Q: What does PET-MAD-S 1.6 (machine-learned potential) give for In2Se5 (space group I4/m)?
A: The volume per atom is 28.3 A^3/atom.

Q: What does PBEsol give for Au3Cu (space group P6_3/mmc, hexagonal)?
A: The volume per atom is 15.7 A^3/atom.
When Au3Cu (Pm-3m) is measured, the volume is 15.58 Å³/atom (diffraction).

Task: estimate the PBEsol result for CdHgSiSe4 (space group I-4, tetragonal).
Answer: volume per atom 25.4 A^3/atom

Task: estimate the r²SCAN+D3(BJ)-ATM result for Rh2O3(II)-type Ga2O3.
Answer: volume per atom 9.3 A^3/atom
When Ga2O3 (C2/m) is measured, the volume is 10.44 Å³/atom (273 K, diffraction).

Q: What does PBEsol give for Mo2Co3RhCu2 (space group C222, orthorhombic) (remark: doubtful: it relaxed to a cell whose proportions differ from the given one's by over 8%)?
A: The volume per atom is 12.0 A^3/atom.

Q: What does PET-OMat-S (machine-learned potential) give for ordered In0.25Al0.75As0.5P0.5 (space group Pmm2, orthorhombic)?
A: The volume per atom is 23.4 A^3/atom.

Task: estimate the HSE06 result for Ga4BP5 (space group R3m, rhombohedral).
Answer: volume per atom 18.6 A^3/atom

Task: estimate the HSE06 result for LaYSi2 (space group Amm2, orthorhombic).
Answer: volume per atom 23.7 A^3/atom

Q: What does PBEsol give for TiGeO4 (space group I-4m2, tetragonal)?
A: The volume per atom is 11.1 A^3/atom.

Q: What does PBEsol give for Hf4Ta4MnRu7 (space group P-43m)?
A: The volume per atom is 15.8 A^3/atom.

Task: estimate the PBEsol result for WSe3O12 (space group R-3, rhombohedral).
Answer: volume per atom 10.3 A^3/atom

Q: What does HSE06 give for Sc3Pd2Al3Ga (space group P-6, hexagonal)?
A: The volume per atom is 17.8 A^3/atom.